Simulation summary

When Ni2CuSn (Pmmn) is calculated with r2SCAN, the lattice parameter a is 4.296 Å, the lattice parameter b is 5.441 Å, the c-axis length is 4.436 Å, the crystal density is 9.598 g/cm3 and the average nearest-neighbour interatomic distance is 2.546 Å. We ran WC on Al2WO6 (P-31m) and found that its theoretical minimum vertical band gap is 2.740 eV. We ran r2SCAN on RhCo6Pt (P4/mmm) and found that its net magnetization is 1.6 Bohr magnetons per atom. When C8H10N14O4 (P-1) is calculated with rVV10, the average volume per atom is 10 A^3/atom. When C8H10N14O4 (P-1) is measured, the volume is 9.96 Å³/atom (150 K, diffraction). When Pb4Mg2Se5Te (P-3m1) (-1.2% biaxial strain in the (11-20) plane) is calculated with HSE06, the lattice strain Δd/d0 of the (11-20) planes is 1.026 %. When HfRuNi4 (F-43m) is calculated with PBEsol, the N(E) within ~0.2 eV of EF is 1.374 states/eV per atom, the degree of spin polarisation around EF is -41.68 % and the largest on-site spin moment is 0.563 μB. When ordered ZnS0.25Te0.75 (R3m) is calculated with PBEsol, the average volume per atom is 26 A^3/atom. When Au3Cu2 (R-3m) is calculated with EAM (force field), the arithmetic mean of the Voigt and Reuss shear moduli is 30.68 GPa, the E_VRH is 86.36 GPa, the C11 is 208.7 GPa, the C12 is 135.1 GPa, the C13 is 123.6 GPa and the C33 is 216.8 GPa.